Calculated properties

MACE-MPA-0 (machine-learned potential) gives SnSrTi₂O₆ (space group P4/mmm) (remark: without LO-TO splitting) a top optical phonon of 684 cm⁻¹.
PET-MAD-S 1.6 (machine-learned potential) predicts that CuBeAs (space group P6₃/mmc) (remark: without LO-TO splitting) has a top optical phonon of 585 cm⁻¹.
PET-MAD-S 1.6 (machine-learned potential) gives YGaN₂ (space group P4̄m2) (at the lattice parameters of InGaN₂) (remark: without LO-TO splitting) a top optical phonon of 689 cm⁻¹.
PET-OMAD-S+D3(BJ) (machine-learned potential) predicts that chalcopyrite CuGaSe2 (space group I-42d) (+3% biaxial strain in the (001) plane, other dimensions held) (remark: without LO-TO splitting) has a top optical phonon of 228 cm⁻¹. Experimentally, unstrained CuGaSe2 (I-42d) has a highest zone-centre phonon of 257 cm⁻¹ (polarised infrared reflectivity).
GFN1-xTB (tight binding) predicts that diamond-cubic Ge (space group Fd3̄m) (remark: without LO-TO splitting) has a top optical phonon of 228 cm⁻¹. Measurements on it find a highest zone-centre phonon of 301 cm⁻¹ (diamond type, Raman scattering).
PET-OMat-S (machine-learned potential) gives NiHg₄ (space group Im3̄m) (at a pressure of 3 GPa) (remark: without LO-TO splitting) a top optical phonon of 216 cm⁻¹.
MACE-MPA-0 (machine-learned potential) gives Pb₄C₃Ge (space group Amm2) (remark: without LO-TO splitting) a top optical phonon of 406 cm⁻¹.
GFN1-xTB (tight binding) predicts that WMoS2Se2 (space group P-6m2) (+1% biaxial strain in the (0001) plane, other dimensions held) (remark: doubtful: it relaxed to a cell whose proportions differ from the given one's by over 8%; without LO-TO splitting) has a top optical phonon of 392 cm⁻¹.
PET-OMat-S (machine-learned potential) predicts that VN (space group Fm3̄m) (at a pressure of 9 GPa) (remark: without LO-TO splitting) has a top optical phonon of 384 cm⁻¹.
CHGNet 0.3.0 (machine-learned potential) predicts that Ge2STe (space group Pm) (remark: without LO-TO splitting) has a top optical phonon of 201 cm⁻¹.
GGA-PBEsol gives AlN (space group Fm-3m) (remark: without LO-TO splitting) a top optical phonon of 478 cm⁻¹. Measurements on AlN (F-43m) find a highest zone-centre phonon of 646 cm⁻¹ (film, infrared spectroscopic ellipsometry).
PET-OMat-S (machine-learned potential) predicts that Ti3VNi2Al6 (space group P2/m) (remark: without LO-TO splitting) has a top optical phonon of 372 cm⁻¹.
MACE-MPA-0+D3(BJ) (machine-learned potential) gives MgGeN₂ (space group P3m1) (under biaxial strain of -2.25% in the (0001) plane) (remark: without LO-TO splitting) a top optical phonon of 825 cm⁻¹.
GGA-PBEsol predicts that calcite-type NaNO₃ (+2.4% (0001) biaxial strain, out-of-plane dimension fixed) (remark: without LO-TO splitting) has a top optical phonon of 1402 cm⁻¹. Experimentally, NaNO3 (R-3c) has a highest zone-centre phonon of 1384 cm⁻¹ (powder, film, micro-Raman).
GGA-PBEsol predicts that MgHgSe₂ (space group P3m1) (-2.25% uniaxial strain parallel to [11̄00]) (remark: without LO-TO splitting) has a top optical phonon of 274 cm⁻¹.
Stillinger-Weber (force field) predicts that HgZn₄S₃Se₂ (space group Cm) (remark: without LO-TO splitting) has a top optical phonon of 456 cm⁻¹.
GGA-PBE gives Al5P4As (space group R3m) (on the lattice of Ga5P4As) (remark: without LO-TO splitting) a top optical phonon of 458 cm⁻¹.
PET-OMat-S (machine-learned potential) predicts that rock-salt HfC (space group Fm-3m) (-1.6% biaxial strain in the (001) plane) (remark: without LO-TO splitting) has a top optical phonon of 423 cm⁻¹.
GGA-PBEsol predicts that CdI2-type PdTe₂ (-1% uniaxial strain parallel to [11̄00]) (remark: without LO-TO splitting) has a top optical phonon of 186 cm⁻¹.
GGA-PBEsol predicts that Sc₃AlN₄ (space group Cmmm) (+2% uniaxial strain parallel to [001]) (remark: without LO-TO splitting) has a top optical phonon of 684 cm⁻¹.
PET-MAD-S 1.6+D3(BJ) (machine-learned potential) gives Bi₂Sb₂SeTe₅ (space group Cm) (remark: without LO-TO splitting) a top optical phonon of 173 cm⁻¹.
r²SCAN gives ThB₆ (space group Pm3̄m) (under biaxial strain of +1.6% in the (001) plane) (remark: without LO-TO splitting) a top optical phonon of 1278 cm⁻¹.
CHGNet 0.3.0 (machine-learned potential) gives SnSiO4 (space group Cmmm) (remark: without LO-TO splitting) a top optical phonon of 794 cm⁻¹.
LDA predicts that AlSb (space group F4̄3m) (remark: without LO-TO splitting) has a top optical phonon of 321 cm⁻¹. When it is measured, the highest zone-centre phonon is 319 cm⁻¹ (infrared reststrahlen reflectivity).
GFN1-xTB (tight binding) gives TiS₂ (space group P3̄m1) (-2.4% uniaxial strain parallel to [11̄00]) (remark: doubtful: it relaxed to a cell whose proportions differ from the given one's by over 8%; without LO-TO splitting) a top optical phonon of 315 cm⁻¹.
PET-OMAD-S (machine-learned potential) gives Li₂HfMoO₆ (space group R3) (remark: without LO-TO splitting) a top optical phonon of 857 cm⁻¹.
GGA-PBE predicts that KAgSnF₆ (space group F4̄3m) (remark: without LO-TO splitting) has a top optical phonon of 517 cm⁻¹.
GFN1-xTB (tight binding) gives wurtzite InN (space group P63mc) (remark: without LO-TO splitting) a top optical phonon of 432 cm⁻¹. When InN (F-43m) is measured, the highest zone-centre phonon is 457 cm⁻¹ (film, Raman scattering).
PET-MAD-S 1.6 (machine-learned potential) gives Ta₃VO₁₀ (space group Pm) (under biaxial strain of +0.75% in the (100) plane) (remark: without LO-TO splitting) a top optical phonon of 958 cm⁻¹.
GGA-PBEsol gives HfRe₂ (space group P6₃/mmc) (remark: without LO-TO splitting) a top optical phonon of 255 cm⁻¹.
r²SCAN predicts that SnSi2Ge3 (space group Imm2) (+1% uniaxial strain along [001], other dimensions held) (remark: without LO-TO splitting) has a top optical phonon of 400 cm⁻¹.
r²SCAN gives Rb₂PtCl₄ (space group P4/mmm) (remark: without LO-TO splitting) a top optical phonon of 324 cm⁻¹.